rock salt HfN / r²SCAN / compression modulus: 292 GPa [measured: bulk modulus = 260 GPa]
tetragonal Zr$_{4}$HfO$_{10}$ (#139) / SevenNet-l3i5+D3(BJ) (machine-learned potential) / compression modulus: 240 GPa